First-principles data

Within HSE06 hybrid DFT, Ag2MgS2SiTe2 in No. 5 is found to have a theoretical band gap Eg of 1.99 eV.
The (1 0 0) surface plane of hafnium iridium germanide HfIrGe in No. 62 (6.5-Å-thick slab) was studied in HSEsol, where its theoretical band gap Eg equals 0.00 eV. Measurements on bulk HfIrGe (Pnma) find a band gap of 0 eV (a metal, no gap).